1. In2Ga4Sb3As3 in P3m1: PET-OMat-S (machine-learned potential) bulk modulus 47 GPa
2. In2GaAs3 in P6_3mc, (0001)-plane biaxial strain: +0.5%: PET-MAD-S 1.6 (machine-learned potential) energy relative to the unstrained cell 0.561 meV/atom, mean in-plane stress, positive in tension 0.642 GPa
3. MgSnAs2 in R3m: PBE+D3(BJ) (remark: doubtful) density of states within about 0.2 eV of the Fermi level 0.057 states/eV per atom
4. Zn4TeSe3 in P-43m: r2SCAN+D3(BJ) formation energy -0.74 eV/atom
5. Ge4S5Te2Se, 2D sheet: HSE03 calculated band gap 0.00 eV
6. GaAlN2 in Pmn2_1: PBE+D3(BJ) calculated smallest direct gap 2.896 eV
7. NbRu2IrO8 in Imm2: MACE-MPA-0 (machine-learned potential) shear modulus (Hill average) 61.75 GPa, Young's modulus (Hill average) 170.4 GPa, Poisson's ratio (Hill average) 0.380, longitudinal speed of sound in a polycrystal 6.521 km/s, transverse speed of sound in a polycrystal 2.868 km/s, elastic Debye temperature 429.1 K
8. Sb3V3N8 in Pm: LAK (remark: doubtful: it includes the strain energy of another functional's geometry) formation energy -0.27 eV/atom
9. LiBiO3 in R-3: revTPSS hole mass (harmonic mean over directions) 2.683 m_e
10. AgCu2Al3O6 in C2/m: DFT (PBE) electron effective mass 0.63 m_e
11. In3GaTe2Se2 in P3m1: rev-vdW-DF2 formation energy -0.35 eV/atom
12. CoRu3Si4 in Pm, P = 2 GPa: DFT (PBE) lattice constant a 5.673 Å, lattice constant b 2.945 Å, lattice constant c 6.273 Å, density 7.518 g/cm³, mean distance to the nearest neighbour 2.392 Å, shortest distance from Si to its first shell of neighbours 2.344 Å
13. NdCoSeO6 in P-31c: PBE+U formation energy -2.01 eV/atom
14. In4GaAl3N8 in Cm, (001)-plane biaxial strain: +0.5%: DFT (PBE) electron effective mass 0.12 m_e
15. tetragonal perovskite SrHfO3, (001)-plane biaxial strain: -1.6%: GLLB-SC calculated smallest direct gap 7.250 eV [expt.: SrHfO3 (Pnma): band gap 6.1 eV (film, spectroscopic ellipsometry)]
16. HAsTe3 in R-3, P = 0.5 GPa: vdW-DF calculated band gap 0.00 eV
17. Zr6BSnSi in P-6: DFT (PBEsol) volume 19.2 Å³/atom
18. Ti2Nb3N5 in C2/m, uniaxial strain ε = -1% along [100]: r2SCAN meta-GGA longest distance from Nb to its first shell of neighbours 2.220 Å, mean transverse strain 0.509 %
19. InTe, 2D sheet, uniaxially strained in-plane by +0.5%, normal to a shortest lattice vector: revPBE+SOC ionization potential 5.19 eV
20. NiFe in P-6m2: DFT (PBEsol) lattice constant a 2.472 Å, lattice constant c 4.057 Å, density 8.857 g/cm³, mean distance to the nearest neighbour 2.472 Å, shortest distance from Ni to another atom 2.472 Å [expt.: NiFe (tetrataenite, P4/mmm): density 8.28 g/cm³]
21. KYHf2Se6 in Amm2: DFT (PBEsol) density 5.732 g/cm³, mean distance to the nearest neighbour 2.697 Å, lattice constant a 10.27 Å, lattice constant b 7.211 Å, lattice constant c 7.502 Å, mean distance from the Se site to its first shell of neighbours 2.692 Å
22. YSc2Ga3N6 in Cm: PW91 (remark: doubtful: it includes the strain energy of another functional's geometry) formation energy -0.86 eV/atom
23. In2GaAlP4 in P-4m2, (001)-plane biaxial strain: -0.5%: GFN1-xTB (tight binding) volume 23.7 Å³/atom
24. TaMoS2Se2 in P3m1, at 4.5 GPa: PBE+D3(BJ) change in volume -6.641 %
25. RuCuAl in I4mm: PET-OMat-S (machine-learned potential) bulk modulus 162 GPa
26. GeSe in F-43m: SCAN (remark: doubtful: it includes the strain energy of another functional's geometry) energy relative to the rocksalt structure 273.8 meV/atom
27. Mg10AlAs in Amm2, uniaxial strain ε = +2.4% along [010]: MS2 density of states within about 0.4 eV of the Fermi level 0.371 states/eV per atom
28. InNa3Se2 in Pmmm, P = 1 GPa: DFT-LDA (remark: doubtful: the k-mesh, or the interpolation on it, may be too coarse) volume 28.0 Å³/atom
29. PbRuO3 in Pm-3m, in the BaRuO3 lattice: HSE06 hybrid DFT (remark: doubtful) magnetic moment 0.40 μB/atom
30. CdHgSe2 in P-4m2: DFT (PBE) (remark: without LO-TO splitting) highest zone-center phonon 167 cm-1
31. SiC in P63/mmc: DFT (PBEsol) volume 8.4 Å³/atom [expt.: SiC (R3m): volume 10.35 Å³/atom (diffraction)]
32. WCrO6 in Pm: PBE+D3(BJ) lattice constant a 3.938 Å, lattice constant b 6.423 Å, lattice constant c 5.091 Å, density 4.607 g/cm³, mean distance to the nearest neighbour 1.681 Å, β of the conventional cell 111.7 °